PBEsol gives TiSiO4 (I-4m2) a minimum optical phonon frequency ω_min at the Γ point (imaginary modes negative) of 246.8 cm⁻¹, a relative permittivity εr (electronic contribution, averaged over directions) of 5.007, a n∞ (orientational average) of 2.238 and a refractive index difference ne − no of 0.066.
MACE-MPA-0+D3(BJ) (machine-learned potential) predicts that Ga2GeSe (I-42d) (at 2 GPa) has a minimum optical phonon frequency ω_min at the Γ point (imaginary modes negative) of 39.73 cm⁻¹.
GFN1-xTB (tight binding) predicts that hexagonal-diamond Ge (P63/mmc) has a minimum optical phonon frequency ω_min at the Γ point (imaginary modes negative) of 48.42 cm⁻¹.
r2SCAN+D3(BJ) gives 1T-TaTe2 (P-3m1) a minimum optical phonon frequency ω_min at the Γ point (imaginary modes negative) of 115.2 cm⁻¹.
PBEsol predicts that PdHf (Cmcm) has a minimum optical phonon frequency ω_min at the Γ point (imaginary modes negative) of 90.74 cm⁻¹.
MACE-MPA-0 (machine-learned potential) gives AgLuSSe (R-3m) a minimum optical phonon frequency ω_min at the Γ point (imaginary modes negative) of 42.19 cm⁻¹.
r²SCAN gives Ga4CdAs4Se (R3m) a minimum optical phonon frequency ω_min at the Γ point (imaginary modes negative) of 34.95 cm⁻¹.
PBEsol predicts that KSbS2 (C2/c) (+0.75% strain applied along the [010] axis) has a minimum optical phonon frequency ω_min at the Γ point (imaginary modes negative) of 53.58 cm⁻¹, a directionally averaged lattice thermal conductivity κL at 300 K of 1.285 W/m·K and a κl,avg (300 K, no isotope scattering) of 1.288 W/m·K. In experiments on unstrained KSbS2 (C2/c), the thermal conductivity is 1.58 W/(m K) (300 K).